Simulation summary

Calculations on Hf2Co3Si4 (space group No. 164) with r2SCAN yield a cell volume per atom of 15 Å³ per atom. Calculations on GeSiC (space group No. 46) (under an applied pressure of 6 GPa) with GFN1-xTB (tight binding) (remark: doubtful: it relaxed to a cell whose proportions differ from the given one's by over 8%) yield a cell volume per atom of 14 Å³ per atom. Calculations on Mg2CdI6 (space group No. 12) (under an applied pressure of 8 GPa) with rev-vdW-DF2 yield a cell volume per atom of 28 Å³ per atom. With SOGGA, we obtain for Ce2Au2O2TeS (space group No. 74) a cell volume per atom of 19 Å³ per atom. Calculations on Ni2GeO4 (space group Fd-3m) (at 7.5 GPa) with WC yield a cell volume per atom of 10 Å³ per atom. With PBEsol, we obtain for VAu4 (space group No. 12) (under biaxial strain of -1.6% in the (001) plane) a cell volume per atom of 16 Å³ per atom. Calculations on Ru12Al2Ge (space group No. 87) with PET-OMat-S (machine-learned potential) yield a cell volume per atom of 14 Å³ per atom. With HSEsol, we obtain for Cs3TaSe4 (space group No. 121) a cell volume per atom of 49 Å³ per atom. With r2SCAN, we obtain for VNi8 (space group No. 139) a cell volume per atom of 11 Å³ per atom. With r2SCAN, we obtain for Hf6N6TeS2 (space group No. 162) a cell volume per atom of 15 Å³ per atom. Calculations on Fe2NiB (space group No. 82) (+1.5% [100] uniaxial strain) with PET-OMat-S (machine-learned potential) yield a cell volume per atom of 10 Å³ per atom. With r2SCAN+D3(BJ), we obtain for C4H10F4GeS2 (space group No. 14) (under an applied pressure of 1.5 GPa) a cell volume per atom of 9 Å³ per atom. In the lab, C4H10F4GeS2 (P21/c) at ambient pressure shows a volume of 10.28 Å³/atom (120 K, diffraction). With LDA, we obtain for C26H8Br2F14N2O4 (space group No. 2) (under an applied pressure of 0.5 GPa) a cell volume per atom of 10 Å³ per atom. Experiment gives C26H8Br2F14N2O4 (P-1) at ambient pressure a volume of 11.57 Å³/atom (100 K, diffraction). Calculations on Co2B (dicobalt boride) (space group No. 140) with HSE12s (remark: doubtful: the cell isn't fully relaxed) yield a cell volume per atom of 9 Å³ per atom. In the lab, it shows a volume of 8.85 Å³/atom (diffraction). With PBEsol, we obtain for AuPdCo6In4 (space group No. 156) a cell volume per atom of 15 Å³ per atom. Calculations on Zn3Hg2Se5 (space group R3m) with PBEsol yield a cell volume per atom of 25 Å³ per atom.